formula, space group, theory, V/N [Å³/atom], expt.
AuGeTeO6, C2/c, DFT-r2SCAN, 12.3, -
OsMgAcO6, P312, DFT-r2SCAN, 13.9, -
FeBa2N2, C2/m, DFT-r2SCAN, 21.1, -
orthorhombic Cs2CdI4, Pnma, r2SCAN+rVV10, 47.9, Cs2CdI4 (P21/m): volume = 48.51 Å³/atom (diffraction)
TiRhPt4, C2/m, DFT-r2SCAN, 14.9, -
Y3Ni5Si, Imma, DFT-r2SCAN, 16.3, -
PaHSe, P-6m2, DFT-r2SCAN, 17.7, -
SbOF3, P212121, DFT-r2SCAN, 13.2, -